Computed values

Mg2Sc3VS8 (space group R-3m, no. 166); DFT (r2SCAN); electron mass (in the ab plane): 2.7 m_e; electron mass (along c): 1.5 m_e
BaHfZn4 (space group P6/mmm, no. 191); DFT (r2SCAN); absorption of a small sphere in water (400 to 700 nm): 19 μm²/μm³; absorption of a small sphere in water (700 to 1350 nm): 6.4 μm²/μm³
Ba5Pd3 (space group C2/m, no. 12); DFT (r2SCAN); nearest neighbours (Ba–Pd): 3.15 Å
K6Na2MnW6O24·12H2O (space group R-3m, no. 166); r2SCAN+U; shear modulus: 12.1 GPa; Young's modulus: 32.8 GPa; Poisson ratio: 0.35; density: 3.77 g/cm³; hydrostatic bulk modulus: 36.2 GPa; universal anisotropy index: 0.37
Ca3MgZn (space group Cmcm, no. 63); DFT (r2SCAN); resistivity times mean free path along worst axis: 16.5 ×10⁻¹⁶ Ω m²
YCu2Sb2O4Se2 (space group I4/mmm, no. 139); r2SCAN+rVV10 (remark: metallic, and in good metals electrons carry most of the heat); bulk over shear modulus: 1.65; longitudinal sound speed: 4.64 km/s; transverse sound speed: 2.68 km/s; mean sound speed: 2.98 km/s; Debye temperature: 354 K; minimum lattice thermal conductivity: 0.89 W/(m K)
LaIrSbO6 (space group P312, no. 149); DFT (r2SCAN); bulk over shear modulus: 2.78; longitudinal sound speed: 5.47 km/s; transverse sound speed: 2.70 km/s; mean sound speed: 3.03 km/s; Debye temperature: 374 K; minimum lattice thermal conductivity: 1.0 W/(m K)
SmPdAl (space group Pnma, no. 62); DFT (r2SCAN); elastic constant (C44): 54.6 GPa; elastic constant (C55): 25.1 GPa; elastic constant (C66): 28.5 GPa
Nd3Cu4Ge4 (space group Immm); DFT (r2SCAN); colour CIELAB (L*): 73; colour CIELAB (a*): 1; colour CIELAB (b*): -2; colour CIELAB (C*): 3
ThGa2 (space group I41/amd, no. 141); DFT (r2SCAN); permittivity at 633 nm (ε1): 3.9; permittivity at 633 nm (ε2): 25
Ba2Zn3Ge5 (space group Ibam, no. 72); DFT (r2SCAN); resistivity times mean free path along worst axis: 106 ×10⁻¹⁶ Ω m²
spinel Li2NiMn3O8; hybrid DFT (HSE06); sizes of the largest moments within atomic spheres (Mn): 2.64 μB; sizes of the largest moments within atomic spheres (Ni): 1.67 μB; vs measured: ordered moment 2.8 μB (cation-ordered cubic spinel, for Mn, 5 K, neutron powder diffraction), ordered moment 1.6 μB (for Ni, at 5 K, by neutron diffraction, on a powder)
SrYAgTe2S (space group Cmcm, no. 63); r2SCAN+SOC; r2SCAN gap with the coupling: 1.06 eV
Gd2Ni7 (space group R-3m, no. 166); DFT (r2SCAN); mean Bader basin volume (Gd): 16.1 Å³; mean Bader basin volume (Ni): 13.3 Å³
Na10O3Cl4 (space group I4/mmm); hybrid DFT (HSE06); theoretical least direct gap: 3.57 eV; theoretical band gap with spin-orbit coupling: 3.56 eV
stannite CFTS; DFT (r2SCAN); field gradient Vzz (Cu): -0.69 ×10²¹ V/m²; field gradient's asymmetry (Cu): 0.08; quadrupole coupling size (Cu): 3.66 MHz; highest NQR line (Cu): 1.83 MHz; field gradient Vzz (Fe): -12.8 ×10²¹ V/m²; field gradient's asymmetry (Fe): 0.02
Sc2MgGaN (space group P4/mmm, no. 123); DFT (r2SCAN); mean Bader charge (Sc): 1.55 e; mean Bader charge (Mg): 1.61 e; mean Bader charge (Ga): -2.51 e; mean Bader charge (N): -2.19 e
Sr4Cu2Zn3 (space group C2/m); DFT (r2SCAN); states at the Fermi level per eV per atom of its element (Sr 4d): 0.74; states at the Fermi level per eV per atom of its element (Cu 3d): 0.068; states at the Fermi level per eV per atom of its element (Zn 3d): 0.006
La3Pd3Au2 (space group P-62m, no. 189); DFT (r2SCAN); resistivity times mean free path along worst axis: 31.6 ×10⁻¹⁶ Ω m²
SrPbGeO4 (space group P212121, no. 19); DFT (r2SCAN); distance to the next valence band: 0.00 eV
KAuSe (space group Cmcm, no. 63); r2SCAN+rVV10; bulk over shear modulus: 2.18; longitudinal sound speed: 2.29 km/s; transverse sound speed: 1.22 km/s; mean sound speed: 1.36 km/s; Debye temperature: 133 K; minimum lattice thermal conductivity: 0.28 W/(m K)
C11H11IN4O (space group P-1, no. 2); r2SCAN+rVV10 shifted to the HSE06 gap; refractive index at long wavelengths: 1.87; electronic permittivity: 3.51; refractive index at 589 nm: 1.96; birefringence at long wavelengths: 0.454; birefringence at 589 nm: 0.555; onset of direct absorption at 1 per μm: 2.73 eV
ScZr2Ti2 (space group P4/mbm, no. 127); DFT (r2SCAN); theoretical band gap: 0.00 eV
Cs2KPaS4 (space group P2/m, no. 10); r2SCAN+rVV10; bulk over shear modulus: 1.79; longitudinal sound speed: 3.60 km/s; transverse sound speed: 2.03 km/s; mean sound speed: 2.26 km/s; Debye temperature: 212 K; minimum lattice thermal conductivity: 0.42 W/(m K)
C9H24Cl2N2O (space group P-1, no. 2); DFT (r2SCAN); r2SCAN gap without the coupling: 6.08 eV
MnIO2 (space group R-3m, no. 166); r2SCAN+U; states at Fermi level with spin-orbit coupling: 0.27 per eV per atom
Hf2FeZn (space group P4/mmm, no. 123); DFT (r2SCAN); permittivity at 633 nm (ε1): 5.9; permittivity at 633 nm (ε2): 20
Cu3(PO4)F3 (space group R3, no. 146); r2SCAN+U; mean Bader basin volume (Cu): 12.1 Å³; mean Bader basin volume (P): 2.7 Å³; mean Bader basin volume (O): 15.1 Å³; mean Bader basin volume (F): 15.0 Å³
In3Sb (space group P63/mmc, no. 194); r2SCAN+rVV10; states at Fermi level with spin-orbit coupling: 0.29 per eV per atom
Fe2Sb (space group I4/mmm, no. 139); DFT (r2SCAN); mean Bader charge (Fe): 0.19 e; mean Bader charge (Sb): -0.38 e
K2LiMn(CO3)(PO4) (space group P21/m); r2SCAN+U; mean Bader charge (K): 0.86 e; mean Bader charge (Li): 0.92 e; mean Bader charge (Mn): 1.57 e; mean Bader charge (C): 2.34 e; mean Bader charge (P): 3.86 e; mean Bader charge (O): -1.49 e
Sc2MgInC (space group P4/mmm); DFT (r2SCAN); resistivity times mean free path along worst axis: 16.7 ×10⁻¹⁶ Ω m²